Calculated properties

Task: estimate the r2SCAN+rVV10 result for tetragonal cadmium(II) telluride (space group No. 129).
Answer: enthalpy of formation -0.4 eV atom⁻¹
As measured, CdTe (zincblende, F-43m) has a formation enthalpy of -22.1 kcal/mol, or -0.479 eV/atom.

Task: estimate the r2SCAN+rVV10 result for Na2Sc5S6 (space group R-3m).
Answer: enthalpy of formation -1.9 eV atom⁻¹

Q: What does r2SCAN+U give for NaCaMnV2(PO4)3 (space group C2/c)?
A: The enthalpy of formation is -2.6 eV atom⁻¹.

Task: estimate the r²SCAN result for trigonal ReAu₅Bi₆Sb₆ (space group No. 147).
Answer: enthalpy of formation 0.1 eV atom⁻¹

Q: What does r²SCAN give for orthorhombic Cs₂ZnSi₄ (space group No. 70)?
A: The enthalpy of formation is -0.1 eV atom⁻¹.

Task: estimate the r2SCAN+U result for tetragonal CoGeTeO₆ (space group No. 113).
Answer: enthalpy of formation -1.4 eV atom⁻¹

Task: estimate the r²SCAN result for AlVO4 (space group Cmcm).
Answer: enthalpy of formation -2.8 eV atom⁻¹

Task: estimate the r²SCAN result for orthorhombic Y₂NiSi₃Se (space group No. 63).
Answer: enthalpy of formation -1.0 eV atom⁻¹

Task: estimate the r²SCAN result for orthorhombic Ca₅As₂O₂ (space group No. 46).
Answer: enthalpy of formation -2.2 eV atom⁻¹

Task: estimate the r²SCAN result for hexagonal Cu₃Sc₂InO₆ (space group No. 193).
Answer: enthalpy of formation -2.2 eV atom⁻¹

Task: estimate the r2SCAN+rVV10 result for orthorhombic lanthanum indium oxide.
Answer: enthalpy of formation -2.8 eV atom⁻¹

Q: What does r²SCAN give for rhombohedral CoGa₃(BO₃)₄ (space group No. 155)?
A: The enthalpy of formation is -2.2 eV atom⁻¹.

Q: What does r2SCAN+rVV10 give for monoclinic LiCd₄Zn₆InS₁₂ (space group No. 10)?
A: The enthalpy of formation is -0.9 eV atom⁻¹.

Task: estimate the r²SCAN result for rhombohedral Zr₈B₅AsN₄ (space group No. 166).
Answer: enthalpy of formation -1.4 eV atom⁻¹

Task: estimate the r²SCAN result for tetragonal BaMg₂As₂ (space group No. 139).
Answer: enthalpy of formation -1.1 eV atom⁻¹

Q: What does optB86b-vdW give for tetragonal Na₂MgSbI (space group No. 129)?
A: The enthalpy of formation is -0.8 eV atom⁻¹.

Task: estimate the HSE06 result for triclinic Lu₃GeV₇WO₂₄ (space group No. 1).
Answer: enthalpy of formation -2.7 eV atom⁻¹

Q: What does r2SCAN+rVV10 give for orthorhombic Sr₄GeTe₂ (space group No. 62) (spin-restricted)?
A: The enthalpy of formation is -1.3 eV atom⁻¹.

Q: What does r2SCAN+rVV10 give for monoclinic In₂₃MoAs₈Te₂₄ (space group No. 8)?
A: The enthalpy of formation is -0.3 eV atom⁻¹.

Q: What does r²SCAN give for hexagonal GaSi₃C₃N (space group No. 186)?
A: The enthalpy of formation is -0.3 eV atom⁻¹.

Q: What does HSE06+D3 give for triclinic CuIn₂SbF₁₄ (space group No. 2)?
A: The enthalpy of formation is -2.2 eV atom⁻¹.

Task: estimate the r²SCAN result for orthorhombic barium monosilicide (space group No. 62).
Answer: enthalpy of formation -0.5 eV atom⁻¹
In the lab, BaSi (Cmcm) shows a formation enthalpy of -100 kJ/mol, or -0.519 eV per atom (give or take 0.03, by Knudsen effusion).

Task: estimate the r2SCAN+rVV10 result for triclinic Hg₃Sb₄Te₄F₂₈ (space group No. 2).
Answer: enthalpy of formation -2.1 eV atom⁻¹

Task: estimate the r2SCAN+rVV10 result for GaVI3 (space group Cmcm).
Answer: enthalpy of formation -0.6 eV atom⁻¹